Simulation summary

When the (11-20) ordered Zn<sub>0.5</sub>Hg<sub>0.5</sub>S<sub>0.5</sub>Se<sub>0.5</sub> surface (P3m1) (d<sub>slab</sub> = 4.1 Å) is calculated with HSE06, the ionization energy is 6.62 eV.
We ran r2SCAN on the (0 1 0) face of Cu<sub>2</sub>GeSe<sub>3</sub> (copper germanium selenide) (Cc) (d<sub>slab</sub> = 17.9 Å) and found that its ionization energy is 4.90 eV.
We ran rev-vdW-DF2 on a sheet of PbSe (Cmcm) (3 layers) and found that its ionization energy is 4.64 eV.
When a sheet of SnO (Pmn21) (4 layers) is calculated with HSE06+D3(BJ)-ATM, the ionization energy is 5.42 eV. In experiments on SnO (P4/nmm), the ionisation energy is 4.65 eV (film, p-type, measured in air, photoelectron spectroscopy in air).
We ran PBE on the (1 0 0) ordered SrHf<sub>0.5</sub>Ti<sub>0.5</sub>O<sub>3</sub> surface (I4/m) (d<sub>slab</sub> = 5.6 Å) and found that its ionization energy is 5.33 eV.
We ran PBEsol on an atomically thin sheet of ordered Al<sub>0.625</sub>Ga<sub>0.375</sub>Te<sub>0.5</sub>Se<sub>0.5</sub> (remark: doubtful) and found that its ionization energy is 5.14 eV.
When a sheet of Sb2SeTe2 is calculated with revPBE (remark: doubtful), the ionization energy is 5.32 eV.
When lithium on the germanium site in a sheet of Ge1 O3 Ti1 (1 out of 6) is calculated with SCAN (remark: doubtful), the ionization energy is 5.81 eV.
We ran PBEsol on the (11-20) surface of ZnInAlO4 (R3m) (8.2 Å film) and found that its ionization energy is 6.03 eV.
When the (11-20) ordered Si<sub>0.5</sub>Ge<sub>0.5</sub> surface (R-3m) (7.9-Å-thick slab passivated with hydrogen) is calculated with rSCAN, the ionization energy is 4.79 eV.
When the (11-20) ordered Hg<sub>0.4</sub>Zn<sub>0.6</sub>S<sub>0.8</sub>Se<sub>0.2</sub> surface (R3m) (d<sub>slab</sub> = 5.9 Å) is calculated with PBEsol, the ionization energy is 5.96 eV.
When the (0001) face of quartz (silicon dioxide) (P3<sub>2</sub>21) (d<sub>slab</sub> = 9.1 Å) is calculated with rSCAN, the ionization energy is 8.76 eV. In the lab, SiO2 (amorphous) shows an ionisation energy of 9.4 eV.
We ran PBE on the (0 1 0) Ge1 Sc2 Se1 Te3 surface (Imm2) (d<sub>slab</sub> = 8.8 Å) and found that its ionization energy is 4.64 eV.
We ran PBE0@PBE on the (1 0 0) matlockite-type BaFCl surface (d<sub>slab</sub> = 4.3 Å) and found that its ionization energy is 8.59 eV.
We ran HSE06@PBE on the (1 1 0) face of ZnTe (zinc telluride) (d<sub>slab</sub> = 17.5 Å) and found that its ionization energy is 5.67 eV. As measured, it has an ionisation energy of 5.76 eV ((110) face).
When the (1 1 0) B3 zinc(II) oxide surface (d<sub>slab</sub> = 6.5 Å) is calculated with PBE, the ionization energy is 5.96 eV. In the lab, ZnO (P63mc) shows an ionisation energy of 8 eV (approximate).